Simulation summary

| Crystal | Symmetry | Case | Functional | Remark | Result | experimental value |
|---|---|---|---|---|---|---|
| intermetallic Pt$_{8}$PdAl$_{2}$ | P$\bar{1}$, triclinic | - | SOGGA | - | DOS near E$_{F}$ (about ±0.4 eV) 0.735 states/eV per atom | - |
| (100)-oriented InAgGeO$_{4}$ surface | I$\bar{4}$, tetragonal | 10.8 Å thick layer | PBEsol | - | E$_{surf}$ 0.7 J m⁻² | - |
| intermetallic Zr$_{6}$AuGa | Pm$\bar{3}$, cubic | neutral Zr-on-Au antisite defect ($\mathrm{Zr_{Au}}$), 32-atom simulation cell | PBEsol | - | DOS near E$_{F}$ (about ±0.4 eV) 1.043 states/eV per atom | - |
| TaNb$_{2}$WSe$_{8}$ (tantalum niobium tungsten selenide) | Imm2, orthorhombic | neutral W-on-Nb antisite defect ($\mathrm{W_{Nb}}$), 24-atom simulation cell | rVV10 | doubtful: the cell's symmetry or starting geometry may have kept it from a lower structure | DOS near E$_{F}$ (about ±0.4 eV) 0.578 states/eV per atom | - |
| (110)-oriented intermetallic SrLaAgIn surface | F$\bar{4}$3m, cubic | 8.2 Å thick layer | r2SCAN+SOC | - | work function φ 3.1 eV | - |
| intermetallic BaNi$_{2}$Zn$_{3}$ | Cmcm, orthorhombic | - | r²SCAN | - | DOS near E$_{F}$ (about ±0.4 eV) 0.554 states/eV per atom | - |
| YHBrI | R3m, rhombohedral | - | PET-OMat-S+D3(BJ) (machine-learned potential) | - | volume per atom 24 A^3/atom | - |
| pyrite-type MgO$_{2}$ | - | Pb-for-Mg substitution ($\mathrm{Pb_{Mg}}$), substitution level 1/16 | HSE06 | - | calculated widest gap in the density of states around E$_{F}$ 4.463 eV; calculated E$_{LUMO}$ − E$_{HOMO}$ 4.463 eV | MgO2 (Pa-3): optical gap = 4.41 eV (nanostructure, UV-Vis absorption) |
| H2InAsO5 | P-1 | Zn substituting for In, 1 in 4 | PBEsol | - | total magnetization of the cell 1 Bohr magnetons; maximum local spin moment 0.286 Bohr magnetons | - |
| HfTiAg10 | I4/mmm | - | PBEsol | - | formation energy 0.0 eV per atom | - |
| FeCoPd2 | I4/mmm | neutral Fe vacancy, 32-atom cell, from the pure elements | r²SCAN | - | ΔE$_{f}$ 1.8 eV | - |
| Co$_{2}$Se$_{3}$ (cobalt selenide) | R$\bar{3}$c, rhombohedral | (0001)-oriented surface, 10.3 Å thick layer | LDA | - | work function φ 5.0 eV | - |
| KTlO (potassium thallium oxide) | C2/m, monoclinic | - | HSE06 | - | calculated E$_{g}$ 1.9 eV | - |
| (100)-oriented PbCs$_{2}$Cl$_{2}$At$_{2}$ surface | I4/mmm, tetragonal | 8.5 Å thick layer | LDA | doubtful: it includes the strain energy of another functional's geometry | E$_{surf}$ 0.2 J m⁻² | - |
| Sc$_{6}$GeAs$_{2}$Te$_{3}$ | P$\bar{1}$, triclinic | neutral Sc vacancy ($\mathrm{V_{Sc}}$) (next to 3 As and 3 Te), relative to the pure elements, supercell of 36 atoms | MACE-MPA-0 (machine-learned potential) | - | ΔE$_{f}$ 2.1 eV | - |
| Ca2Rh4AlSi3 | P-4m2 | neutral Si vacancy (5-fold site), 40-atom cell | r²SCAN | - | average outward relaxation of the first-neighbor shell around the defect -0.003 Å; displacement d$_{max}$ of the most displaced host atom 0.082 Å | - |
| Zr$_{3}$Nb$_{4}$N$_{7}$ (zirconium niobium nitride) | Cm, monoclinic | neutral N vacancy ($\mathrm{V_{N}}$) (site 7 of 7), relative to the pure elements, supercell of 42 atoms | PBEsol | doubtful: the cell isn't fully relaxed | ΔE$_{f}$ 2.7 eV | - |
| Hf$_{6}$AlAs$_{2}$ (hafnium aluminum arsenide) | P$\bar{6}$2m, hexagonal | (10$\bar{1}$0)-oriented surface, 18.8 Å thick layer | rev-vdW-DF2 | doubtful: it includes the strain energy of another functional's geometry | E$_{surf}$ 2.0 J m⁻² | - |
| Sr2SnO4 | Pbam | In substituting for Sn, 1 in 4 | r²SCAN | - | lattice parameter along the a axis 6.110 Å; unit cell dimension b 10.06 Å; c 3.400 Å; avg. dopant–NN distance (6 neighbors) 2.215 Å; ΔV$_{atom}$/V$_{atom}$ 0.820 % | - |
| In$_{2}$AlAs$_{3}$ (indium aluminum arsenide) | C222$_{1}$, orthorhombic | (110)-oriented surface, 16.9 Å thick layer | WC | - | calculated lowest direct band-gap energy E$_{dir}$ 0.942 eV | - |
| (11$\bar{2}$0)-oriented intermetallic Co$_{3}$PdNi$_{2}$ surface | P3m1, trigonal | 5.1 Å thick layer | r²SCAN | - | E$_{surf}$ 2.1 J m⁻² | - |
| Cu3Si | Pm-3m | (111) surface, 10.4 Å film | HSE06 | - | work function φ 4.8 eV | - |
| In6GaNAs6 | Cm | neutral In-on-As antisite (site 3 of 6), 42-atom cell, from the pure elements | mBEEF | doubtful: it includes the strain energy of another functional's geometry | ΔE$_{f}$ 2.2 eV | - |
| RuSbAs | P21/c | (010) surface, 6.4 Å film | HSEsol | - | E$_{vac}$ − E$_{VBM}$ 5.3 eV | - |